{"compound": "H2HfO", "space_group": "#59", "method": "r2SCAN", "net magnetic moment μ [Bohr magnetons per atom]": 0.0}
{"compound": "Ge2N5TiZr", "space_group": "#12", "method": "r2SCAN", "cell volume per atom [Å³ per atom]": 12}
{"compound": "AlH2Mn8Ti7", "space_group": "#123", "method": "r2SCAN", "bulk modulus B_0 [GPa]": 63}
{"compound": "MgV2O3", "space_group": "C2/m", "method": "HSE06", "net magnetic moment μ [Bohr magnetons per atom]": 0.0}
{"compound": "Fe8NbScZr2", "space_group": "#156", "method": "r2SCAN+rVV10", "E_form [eV atom⁻¹]": -0.1}
{"compound": "D03 Fe3Ga", "space_group": "#225", "system": "(211) facet", "method": "r2SCAN", "surface energy per unit area [J m-2]": 2.0}
{"compound": "N4TbTiV", "space_group": "#2", "method": "r2SCAN+rVV10", "E_form [eV atom⁻¹]": -1.6}
{"compound": "Mo2O6Si", "space_group": "#12", "method": "r2SCAN", "cell volume per atom [Å³ per atom]": 11}
{"compound": "CrGe2", "space_group": "#140", "method": "r2SCAN", "D_calc [g/cm³]": 7.00, "energy relative to competing phases [meV atom⁻¹]": 115, "energy of cohesion [eV atom⁻¹]": 3.64, "DOS at the Fermi level [per eV per atom]": 0.27}
{"compound": "AgCuF12K4Si", "space_group": "#109", "method": "r2SCAN+U+rVV10", "bulk modulus B_0 [GPa]": 37}
{"compound": "B2Fe5P", "space_group": "#140", "method": "r2SCAN", "net magnetic moment μ [Bohr magnetons per atom]": 1.4, "experimental value": "saturation moment per atom 1.075 μB (tetragonal Cr5B3-type, single crystal, magnetisation)"}
{"compound": "Cs3InBi2", "space_group": "Ibam", "method": "r2SCAN+rVV10", "cell volume per atom [Å³ per atom]": 48}
{"compound": "F6ScV", "space_group": "#225", "method": "a test of r2SCAN+U's magnetic order (no splitting calculated)", "remark": "not an altermagnet", "average altermagnetic splitting ⟨ΔE⟩ from HSE06 [eV]": 0.000}
{"compound": "BiMn2O10Si2Sm", "space_group": "#5", "method": "r2SCAN", "remark": "4f levels left out", "calculated bandgap energy [eV]": 1.7}
{"compound": "ilmenite-type zinc metastannate", "method": "r2SCAN", "bulk modulus B_0 [GPa]": 170}
{"compound": "Ga2Se", "space_group": "P-3m1", "method": "r2SCAN+rVV10", "E_form [eV atom⁻¹]": -0.4}
{"compound": "Co2MnO6Si", "space_group": "#14", "method": "r2SCAN+U", "D_calc [g/cm³]": 4.85, "energy relative to competing phases [meV atom⁻¹]": 52}
{"compound": "CN4Zr2", "space_group": "#71", "system": "ISPIN = 1", "method": "r2SCAN+rVV10", "D_calc [g/cm³]": 3.95, "energy of cohesion [eV atom⁻¹]": 6.84}
{"compound": "HfNi3O5", "space_group": "#14", "method": "r2SCAN+U", "largest site-resolved magnetic moment [μB]": 1.67, "spontaneous magnetization [T]": 0.00, "energy of the lowest non-ferromagnetic order relative to the ferromagnetic state [meV per magnetic atom]": -91}
{"compound": "Bi2CsNa2Y", "space_group": "#164", "method": "r2SCAN", "E_form [eV atom⁻¹]": -0.6}
{"compound": "B24Br6FN22O2Sb5", "space_group": "#1", "method": "rev-vdW-DF2", "net magnetic moment μ [Bohr magnetons per atom]": 0.0}
{"compound": "HgIn2Te2", "space_group": "#164", "system": "(0001) facet", "method": "r2SCAN+rVV10", "VBM depth below vacuum [eV]": 5.5}
{"compound": "ScTiMn3Ge", "space_group": "P63mc", "method": "PBEsol", "D_calc [g/cm³]": 6.86, "energy relative to competing phases [meV atom⁻¹]": 93, "DOS at the Fermi level [per eV per atom]": 0.80}
{"compound": "LiBe4N3", "space_group": "P3m1", "method": "r2SCAN", "bulk modulus B_0 [GPa]": 165}